Simulation summary

As measured, PdFe (CuAuI type, P4/mmm) has an ordered moment of 2.85 μB (for Fe). We ran AM05 on PdFe (space group Pm-3m) (remark: not the ground state) and found that its density of states within about 0.2 eV of the Fermi energy is 1.540 states/eV per atom, its ⟨vF⟩ is 2.673 10⁵ m/s, its spin polarization near EF is -84.57 % and its highest spin moment of any atom is 3.062 μ_B.
When B1 HfC (+0.5% biaxial strain in the (110) plane) is calculated with GGA-PBEsol, the density of states within about 0.2 eV of the Fermi energy is 0.144 states/eV per atom, the ΔE vs. the undeformed cell is 1.021 meV atom⁻¹ and the average in-plane stress (tensile positive) is 2.732 GPa.
When HfTiCN (space group R3m) is calculated with GGA-PBE, the density of states within about 0.2 eV of the Fermi energy is 0.308 states/eV per atom and the ⟨vF⟩ is 6.408 10⁵ m/s.
When CrTaCN (space group Pmm2) is calculated with GGA-PBEsol, the density of states within about 0.2 eV of the Fermi energy is 0.198 states/eV per atom and the ⟨vF⟩ is 3.166 10⁵ m/s.
We ran DFT-LDA on PdNi3 (space group Cmmm) and found that its density of states within about 0.2 eV of the Fermi energy is 1.684 states/eV per atom, its ⟨vF⟩ is 2.387 10⁵ m/s, its spin polarization near EF is -78.94 % and its highest spin moment of any atom is 0.715 μ_B.
We ran DFT-LDA on Nb₂ZrN₃ (space group Immm) (+2% biaxial strain in the (001) plane, other dimensions held) and found that its density of states within about 0.2 eV of the Fermi energy is 0.367 states/eV per atom.
When Mo₄WAs₄P (space group Cm) (+0.8% biaxial strain in the (001) plane) is calculated with GGA-PBE, the density of states within about 0.2 eV of the Fermi energy is 0.450 states/eV per atom.
We ran r²SCAN on NiFeMn₆ (space group Pm3̄) (remark: doubtful: the average over energy may be far from the value at the Fermi level itself, and can even change the other way) and found that its density of states within about 0.2 eV of the Fermi energy is 1.359 states/eV per atom.
We ran GGA-PBEsol on FeAu2Ni4 (space group R-3m) and found that its density of states within about 0.2 eV of the Fermi energy is 1.457 states/eV per atom, its spin polarization near EF is -75.27 % and its highest spin moment of any atom is 2.820 μ_B.
We ran GGA-PBEsol on AuLiSb (space group P4/nmm) (-1% biaxial strain in the (100) plane) and found that its density of states within about 0.2 eV of the Fermi energy is 0.472 states/eV per atom, its ΔE vs. the undeformed cell is 1.171 meV atom⁻¹ and its average in-plane stress (tensile positive) is -0.765 GPa.
When Cu₃IrN (space group Pm3̄m) is calculated with DFT-LDA, the density of states within about 0.2 eV of the Fermi energy is 0.718 states/eV per atom.
We ran DFT-LDA on PbSi3C3Sn (space group P3m1) (+4.5% shear strain between [1-100] and [0001]) and found that its density of states within about 0.2 eV of the Fermi energy is 0.210 states/eV per atom.
In experiments on Pt3Mn (Pm-3m), the ordered moment is 3.6 μB (Cu3Au type, for Mn, 77 K, neutron diffraction and magnetization). When L12 Pt₃Mn (space group Pm3̄m) is calculated with AM05, the density of states within about 0.2 eV of the Fermi energy is 0.819 states/eV per atom, the ⟨vF⟩ is 4.047 10⁵ m/s, the spin polarization near EF is 30.31 % and the highest spin moment of any atom is 3.663 μ_B.
We ran GFN1-xTB (tight binding) on R8 Ge (space group R3̄) and found that its density of states within about 0.2 eV of the Fermi energy is 0.094 states/eV per atom and its energy difference ΔE with respect to the P63/mmc phase is 151.2 meV atom⁻¹.
When Ru₂Cl₃Br₃ (space group Amm2) is calculated with r2SCAN+rVV10, the density of states within about 0.2 eV of the Fermi energy is 0.687 states/eV per atom.
We ran r2SCAN+SOC on AgPdK₂F₆ (space group Fm3̄m) and found that its density of states within about 0.2 eV of the Fermi energy is 0.392 states/eV per atom.
We ran DFT-LDA on BiMg₂Te₂ (space group P6₃/mmc) and found that its density of states within about 0.2 eV of the Fermi energy is 0.806 states/eV per atom.
When PtFe (P4/mmm) is measured, the ordered moment is 2.8 μB (for Fe, by neutron diffraction, on a bulk sample). When L10 PtFe is calculated with GGA-PBE, the density of states within about 0.2 eV of the Fermi energy is 0.623 states/eV per atom, the ⟨vF⟩ is 5.315 10⁵ m/s, the spin polarization near EF is -35.66 % and the highest spin moment of any atom is 2.877 μ_B.
When Pd5NiGe3 (space group Amm2) (-1.6% biaxial strain in the (001) plane) is calculated with GGA-PBEsol, the density of states within about 0.2 eV of the Fermi energy is 0.232 states/eV per atom, the ΔE vs. the undeformed cell is 4.223 meV atom⁻¹ and the average in-plane stress (tensile positive) is -2.965 GPa.
When a 2D sheet of HfWSTe₃ (on the lattice of WMoSTe3) is calculated with r²SCAN, the density of states within about 0.2 eV of the Fermi energy is 0.445 states/eV per atom.
We ran r²SCAN on SrZr3O6 (space group P4/mmm) and found that its density of states within about 0.2 eV of the Fermi energy is 0.531 states/eV per atom.
We ran r²SCAN on InMg₄Sb (space group R3̄m) (remark: doubtful) and found that its density of states within about 0.2 eV of the Fermi energy is 0.196 states/eV per atom.
We ran WC on Ta3Mo2C5 (space group Immm) (+2% biaxial strain in the (100) plane) and found that its density of states within about 0.2 eV of the Fermi energy is 0.456 states/eV per atom.
We ran PW91 on Mo₃Ta (space group Cmmm) and found that its density of states within about 0.2 eV of the Fermi energy is 0.485 states/eV per atom and its ⟨vF⟩ is 6.704 10⁵ m/s.